compound	space group	system	theory	remark	result	experiment
GeSb2Se2Te2	R3m	sheet, 1 layer	r²SCAN+rVV10	doubtful	VBM depth below vacuum 6.1 eV	-
GaSe	-	Pb substituting for Ga in a sheet, under +2% of biaxial strain in its plane, 1 in 18	GGA-PBEsol	-	lattice parameter a 3.827 angstrom; distance between the outermost atomic planes 5.033 angstrom; mean dopant–neighbour distance over the 4 closest atoms 2.779 angstrom; per-atom area change ΔA/A0 0.000 %	-
LiGaGe-type LiZnSb(10-10)	-	11.6 Å film	PET-MAD-S 1.6+D3(BJ) (machine-learned potential)	-	surface energy 1.2 J/m2	-
WReO6 (tungsten rhenium oxide)	P4/mmm	point defect Nb_Re, 1 in 4	PET-MAD-S 1.6 (machine-learned potential)	-	ΔE_sub -3.1 eV	-
Ca3Ag3As2P	P-62m	-	LDA	-	maximum zone-centre phonon frequency ω_max of the modelled cell 253.6 cm-1; E_mix (ref. CaAgAs and CaAgP, both P-62m) 3.789 meV/atom	-
alpha-GeSe	Pnma	ultrathin sheet, 4 layers	rev-vdW-DF2	-	VBM depth below vacuum 4.7 eV	GeSe (orthorhombic (GeS-type, Pnma)): ionisation energy 5.47 eV (photoemission)
Zr2SnPtS8 (zirconium tin platinum sulfide)	C2/m	ultrathin sheet, 1 layer	PBE+D3(BJ)	-	VBM depth below vacuum 6.3 eV	-
Cd3SeTe2	I-4m2	-	GGA-PBEsol	-	volume 32 Å3/atom	-
Sb2Se3	Pnma	ultrathin sheet, 2 layers	PBE+D3	-	E_vac − E_CBM 4.3 eV	Sb2Se3 (Pnma): electron affinity 4.15 eV
Bi3Sb3Se2STe6	-	ultrathin sheet	LDA	-	average distance from each atom to its closest neighbor 2.913 angstrom; distance between the outermost atomic planes 7.281 angstrom; lattice parameter a 7.240 angstrom; average nearest-neighbor distance around Se (CN = 3) 2.843 angstrom; average nearest-neighbor distance around S (CN = 3) 2.723 angstrom	-
CoCu intermetallic	P-6m2	(11-20)-oriented surface, 6.1 Å film	GGA-PBEsol	-	surface energy 2.3 J/m2	-
CdZn5S4Se2	P3m1	point defect Sb_Se (next to 1 Cd and 3 Zn), 1 in 6	GGA-PBE	doubtful: the moment doesn't fit the electron count, so bands are partly filled on this k-mesh	net magnetic moment of the simulation cell (spin only) 0.641 μ_B; highest spin magnetic moment among all atomic sites 0.126 μ_B	-
Mg2ZnSi3N6	P31m	-	GGA-PBE	-	density 3.565 g/cm³; average distance from each atom to its closest neighbor 1.791 angstrom; lattice parameter a 5.349 angstrom; cell length c 5.306 angstrom; average nearest-neighbor distance around Zn (CN = 4) 2.004 angstrom; average nearest-neighbor distance around Mg (CN = 4) 2.017 angstrom	-
hexagonal-diamond Ge	-	point defect Al_Ge, under +2.4% of biaxial strain in the (0001) plane, 2.08% Al	GGA-PBEsol	-	calculated E_gap (HOMO-LUMO) 0.000 eV	-
ScInO3	Pna21	-	SCAN	-	volume 12 Å3/atom	-
La3Rh3SnSb2 (lanthanum rhodium tin antimonide)	Amm2	-	GGA-PBEsol	-	electronic DOS in a window of about ±0.4 eV centered on the Fermi energy 0.370 states/eV per atom; E_mix (ref. LaRhSn and LaRhSb, both P-62m) -22.48 meV/atom	-
WSSe	R3m	ultrathin sheet, 1 layer	GGA-PBE	-	calculated minimum direct band gap 1.820 eV	WSSe (alloy, P63/mmc): optical gap 1.77 eV (1 layer, micro-photoluminescence peak)
InGaAs2	P3m1	-	r²SCAN	-	lattice parameter a 4.150 angstrom; cell length c 13.73 angstrom; density 5.421 g/cm³; average distance from each atom to its closest neighbor 2.519 angstrom; smallest interatomic separation 2.457 angstrom	-
ordered Mg0.5Cd0.5S(11-20)	R3m	6.1 Å film	GGA-PBEsol	-	surface energy 0.6 J/m2	-
Cd2ZnS3 (cadmium zinc sulfide)	I-4m2	-	HSEsol	-	calculated bandgap 2.2 eV	-
hexagonal close-packed Ru	-	point defect Co_Ru, 6.25% Co	r²SCAN	-	electronic DOS in a window of about ±0.4 eV centered on the Fermi energy 0.888 states/eV per atom	-
ordered Ba0.5Sr0.5TiO3	Cm	point defect Sn_Ti (site 1 of 2), 1 in 6	AM05	-	calculated maximum bandgap in the neighbourhood of the Fermi energy 2.168 eV; calculated E_gap (HOMO-LUMO) 2.168 eV	Ba0.5Sr0.5TiO3 (alloy, Pm-3m): optical gap 3.96 eV (film)
BAlAsSb(11-20)	R3m	7.7 Å film	RPBE	-	E_vac − E_CBM 4.3 eV	-
half-Heusler LuNiSb	-	-	r²SCAN+rVV10	-	mh* (harmonic average over directions) 0.217 mₑ	hole mass 1.2 m_e (300 K, density-of-states mass)
BiSbTe3	R3m	ultrathin sheet, 2 layers	HSE06	doubtful	VBM depth below vacuum 5.2 eV	-
VSnS4	P2/m	sheet, 2 layers	vdW-DF-cx	-	energy of cleavage 0.4 J/m2	-
SrCuP (strontium copper phosphide)	P63/mmc	point defect S_P, 1 in 8	LDA	doubtful	electronic DOS in a window of about ±0.4 eV centered on the Fermi energy 0.235 states/eV per atom	-
Cu2TlS2 (copper thallium sulfide)	I4/mmm	(101)-oriented surface, 3.6 Å film	GGA-PBEsol	-	work function 5.2 eV	-
alpha-SnO	-	-	LDA	-	electronic DOS in a window of about ±0.4 eV centered on the Fermi energy 0.045 states/eV per atom	-
SnCdSe2	P4/mmm	In substituting for Cd, 1 in 8	r²SCAN	-	lattice parameter a 4.148 angstrom; cell length c 5.861 angstrom; mean dopant–neighbour distance over the 6 closest atoms 3.049 angstrom; relative change in volume per atom 0.720 %	-
hcp Al(10-10)	-	4.9 Å film	MS2	-	work function 4.1 eV	Al (Fm-3m): work function 4.25 eV
NaV3O8 (sodium vanadium oxide)	P21/m	-	HSE03	-	calculated maximum bandgap in the neighbourhood of the Fermi energy 2.741 eV; calculated E_gap (HOMO-LUMO) 2.741 eV	-